| Formula | Space group | System | Theory | Remark | Result | expt. |
|---|---|---|---|---|---|---|
| diffusive transport of boron along the Σ5[001](310) symmetric tilt GB in tungsten (bcc) | - | - | r²SCAN | this method missed its lab check | activation enthalpy of diffusion in the [001] direction, including any defect formation enthalpy 2.91 eV; activation enthalpy of diffusion in the [1-30] direction, including any defect formation enthalpy 2.91 eV; activation energy in the easiest direction minus the bulk value 1.21 eV; activation enthalpy of s·δ·Dgb relative to volume diffusion, lowest-energy direction -3.05 eV | - |
| bare Mo(110) | - | trimethylindium adsorbed on a full inhibitor layer of (dimethylamino)trimethylsilane (bound by SiMe3(NMe2) → SiC5H14N* + ½ H2; 2.0 per nm²), less one molecule per cell,, 1.54 nm² cell | r2SCAN+rVV10 | - | shortest distance from the molecule's C to the surface's Mo 2.70 Å; height of the precursor In atom above the topmost heavy atom of the undisturbed layer -0.3 Å; net charge of the adsorbed molecule by Bader charge analysis -0.06 e | - |
| SiCl2N(CH3)2* → N(CH3)2* + SiCl2* on Ru/Si-terminated RuSi(110) with the CsCl structure | - | - | rev-vdW-DF2 | not checked against measurements | reaction energy for separately adsorbed reactants and products 0.72 eV | - |
| IrCuAl2 | Cmme, No. 67 | axes a < c < b | r²SCAN | - | a 5.072 Å; unit cell dimension b 8.056 Å; unit-cell edge length c 5.204 Å | a = 5.065 Å (X-ray powder diffraction, on the paper's own axes) |
| Ta2Si | I4/mcm | interstitial Ta, in an open site, not as a dumbbell, lowest such form found | r2SCAN + dilute-defect thermodynamics with r2SCAN vibrations | not checked against measurements | lg cd at thermal equilibrium, 400 °C, stoichiometric material, cd per lattice site -58.2; base-10 logarithm of the equilibrium number of defects per lattice site at 400 °C in off-stoichiometric material with 0.2 at.% excess silicon -63.7; base-10 logarithm of the equilibrium number of defects per lattice site at 400 °C in off-stoichiometric material with 0.2 at.% excess tantalum -50.8 | - |
| amorphous 2:1:2 indium-gallium-zinc oxide | - | O atom (bonded to 2 In and 1 Zn; 2.96 Å from the defect) at an O vacancy holding one H (charge -1; as H on metal; the missing O was bonded to 3 In and 1 Ga; nearest metals Ga at 1.6 Å, In at 2.2 Å, In at 2.4 Å, In at 2.5 Å and Ga at 3.4 Å) | r²SCAN | such values missed their lab check; a learned potential made the glass; it may ionize in a larger cell; metals trap two of the electrons, and in HSE06 such forms are almost never as stable as charge +1; includes a lasting rearrangement of the glass | electric quadrupole coupling constant C_Q of the O-17 nucleus 5.81 MHz; EFG tensor asymmetry 0.41 | - |
| nickel monosilicide (NiSi) | Pnma, No. 62 | vacancy-mediated gallium diffusion, on Si's site, paired with a vacancy of Si, axes b < a < c | RPBE on r2SCAN geometries | not checked against measurements; an upper bound; activation energies built on it missed their lab check | energy barrier for migration parallel to [010] 1.37 eV; upper limit on the migration energy for diffusion in all three dimensions 1.50 eV; highest transition-state energy among the impurity hops, referenced to the ground-state impurity–vacancy complex 0.50 eV | - |
| F⁻ + CoF2⁺ ion-pair channel of gas-phase CoF3 under electron impact | - | - | r2SCAN-D4//ωB97X-D3(BJ) | not checked against measurements | thermodynamic threshold energy at 0 K 10.91 eV | - |
| a-Si3N4 with 4.3 NH2/nm² and 4.3 NH/nm² | - | reaction N-[C3H7Cl2Si]* + MoCl5 → N-MoCl4* + [C3H7Cl2Si]Cl at a full inhibitor layer of trichloro(propyl)silane (bound by Si(nPr)Cl3 + H* → SiC3H7Cl2* + HCl; 2.6 per nm²), less one molecule per cell,, 1.16 nm² cell, gas at 10 Pa | transition-state theory on optB88-vdW//r2SCAN+rVV10 | not checked against measurements; from a constrained structure, not a true saddle; its edge-sharing tetrahedra may be unusually reactive; one patch of a glass that a learned potential made; the slab has a lower form; with estimated vibrations | log10[k(400 °C)/s⁻¹] for the adsorbed precursor state reacting -5.7 | - |
| melt-quenched amorphous InGaZnO4 (quench rate 3 K/ps) | - | O atom (bonded to 1 In and 2 Ga; to 2 In and 2 Ga without the defect; 3.24 Å from the defect) at an O vacancy holding one H (charge +1; as H on metal; the missing O was bonded to 3 Ga; nearest metals Ga at 1.6 Å, Ga at 2.1 Å, Ga at 2.7 Å, Ga at 2.8 Å and In at 3.3 Å) | r²SCAN | not checked against measurements; a learned potential made the glass; includes a lasting rearrangement of the glass; without the cell's charged background, about 0.2 eV higher per unit of positive charge; with the core hole its sign may differ | initial-state O 1s binding energy relative to the average for oxygen in the defect-free film 0.43 eV; defect-induced initial-state shift in the O 1s binding energy of the same atom -0.29 eV | - |
| gaseous AlEt2 | - | name: diethylaluminium | ωB97M-V without VV10//ωB97X-D3(BJ) | - | dipole moment μ 0.39 D | - |
| a-Al2O3 functionalized with OH at 7.2 groups/nm² | - | Cl atom (bonded to B; accepting an H bond from O; one of 3 alike) of intact adsorbed BCl3, coverage 0.90 per nm² | r2SCAN on r2SCAN+rVV10 geometries | one small patch, and a learned potential made the glass; the surface is metastable, as it has a lower form; a bond of the surface opens | Bader charge on Cl in the ground state -0.72 e; final-state partial charge on Cl from Bader analysis, including the charge of the core hole 0.04 e; number of electrons gained by the adsorbate on core-hole formation from Bader analysis, which overestimates the charge transfer 0.11; spread of the Cl 2p3/2 initial-state shifts across like atoms (highest minus lowest) 0.18 eV | - |
| the aqueous cleavage of the Si-N bond of Si(OH)3-N(SiH3)2 (a cluster model of silicon nitride) by two HF | - | 3 further explicit waters, etchant at 1 mol/L, its parts already together, associative path | ωB97M-V/C-PCM//B3LYP-D4 | this method missed its lab check; ωB97M-V's Si-N barriers are far below those from measured etch rates | ΔG‡ at 25 °C (maximum rise in G from the reactants or any prior minimum) 73.6 kJ/mol; base-10 logarithm of the per-bond Eyring rate in s⁻¹ at 25 °C and a pre-associated etchant concentration of 1 mol L⁻¹ -0.1 | - |
| Nb | Im-3m | In on Nb's site | r²SCAN | - | point-defect relaxation volume from a 216-site supercell calculation 3.0 Å^3; separation between the defect atom and its nearest Nb neighbour 2.95 Å; Bader charge of the In defect atom -0.76 e | - |
| diamond (100) surface, initially bare with (2×1) symmetric dimers, with 7.9 × 10¹⁴ O atoms/cm² adsorbed | - | 1.01 nm² cell | rev-vdW-DF2//r2SCAN+rVV10 | a rebuilt layer, which a real surface needn't reach; r2SCAN+rVV10 missed its lab check on level shifts; r2SCAN+rVV10's magnetism here may be an artefact | modification-induced vacuum level shift, measured against the potential deep inside the slab 1.15 eV | - |
| SiI3OCH(CH3)2* on TiSi2(131) (C54 phase, Si/Ti termination, cell with a < b < c) | - | - | optB88-vdW//rev-vdW-DF2 | the same calculation in rev-vdW-DF2 missed its lab check; an adsorbate has partly split; some starts fell apart, so it may be short-lived | adsorption energy, with more negative values meaning stronger binding -2.98 eV; formation energy referenced to gas-phase CH4, H2O, SiH4, HI and H2 -3.96 eV | - |